Calculated properties

Li2TiWO6 (Pmm2) by r2SCAN meta-GGA (remark: doubtful) → average electron effective mass 0.59 m₀
CdSnO3 (Pnma) by MACE-MPA-0 (machine-learned potential) → volume per atom 12.5 A^3/atom
zinc-blende NbN (F-43m) by MS2 → theoretical band gap E_g 0.00 eV; vs observed: NbN (Fm-3m): band gap 0 eV (a metal, no gap)
cristobalite-like GeSe2 (I-42d), -2.4% uniaxial deformation along [100] by DFT-LDA → average electron effective mass 0.50 m₀
Nb6WC2N5 (P3m1) by DFT (PBE) (remark: doubtful: it includes the strain energy of another functional's geometry) → formation energy per atom -0.79 eV/atom
B2 AuZn (Pm-3m) by r2SCAN meta-GGA → single-crystal elastic constant C44 52.37 GPa, Poisson's ratio ν_H in the Hill approximation 0.424; vs observed: C44 66.6 GPa (single crystal, 0 K, resonant ultrasound spectroscopy)
Pd5AlI2, sheet, +1.5% uniaxial strain in its plane, at right angles to a shortest lattice vector by r2SCAN meta-GGA → work function 4.60 eV
rock-salt GeTe by DFT (PBEsol) → volumetric mass density 6.492 g/cc, average nearest-neighbor distance 2.948 Å, unit-cell edge length a 5.895 Å, minimum nearest-neighbour distance for Ge 2.948 Å; vs observed: density 6.19 g/cm³ (β, cubic), a = 6.02 Å (cubic)